Computed values

Co3FeSc2 in R-3m by MACE-MPA-0 (machine-learned potential) → shear modulus (Hill average) 52.29 GPa, Young's modulus (Hill average) 139.0 GPa, elastic constant C11 207.5 GPa, elastic constant C12 90.87 GPa, elastic constant C13 100.2 GPa, elastic constant C33 226.4 GPa
Mo2SSe3 in Pmm2 by B3PW91 → calculated band gap 1.90 eV
Al12NiCo in P-1 by PET-OMAD-S (machine-learned potential) → volume 15.2 Å³/atom
Ga2Ni12WTa in I4/mmm by MACE-MPA-0 (machine-learned potential) → energy of formation -0.29 eV/atom
Mn8N in Fm-3m by r2SCAN meta-GGA (remark: doubtful) → net moment 1.18 μB/atom
c-titanium disulphide, ε_[001] = -1.6%, uniaxial by PET-MAD-S 1.6 (machine-learned potential) → volume 19.5 Å³/atom; vs expt.: unstrained TiS2 (C2/m): volume = 39.12 Å³/atom (diffraction)
In3S4 in C2/m, in the unit cell of Bi3S4 by SCAN+rVV10 → calculated band gap 0.00 eV
UNi5 in F-43m, +4.5% biaxial strain in the (111) plane by LDA+SOC → volume 12.6 Å³/atom
PtRhScCd in F-43m by DFT (PBEsol) → volume 16.3 Å³/atom
Cu3Ni2 in Immm, (100) biaxial strain, ε = -1% by DFT (PBEsol) (remark: doubtful) → spin polarisation near the Fermi level -20.86 %
In2HgPt3 in P4/mmm by WC (remark: doubtful: it includes the strain energy of another functional's geometry) → energy of formation -0.29 eV/atom
Ni2EuSb2 in I4/mmm by PBEsol+SOC → net moment 1.36 μB/atom
Zr3MoC4 in I4/mmm by r2SCAN meta-GGA → density of states within about 0.2 eV of the Fermi level 0.349 states/eV per atom, shear modulus (Hill average) 183.3 GPa, Young's modulus (Hill average) 443.6 GPa, elastic constant C11 532.8 GPa, elastic constant C12 119.2 GPa, elastic constant C13 116.3 GPa
WV2S4Se2 in P-6m2 by HSE06+D3(BJ) → calculated band gap 0.00 eV
ZnNaK2F6 in I4/m by MS0 → density of states within about 0.2 eV of the Fermi level 0.846 states/eV per atom
AgLi8 in I4/mmm by PET-OMAD-S (machine-learned potential) → bulk modulus 18 GPa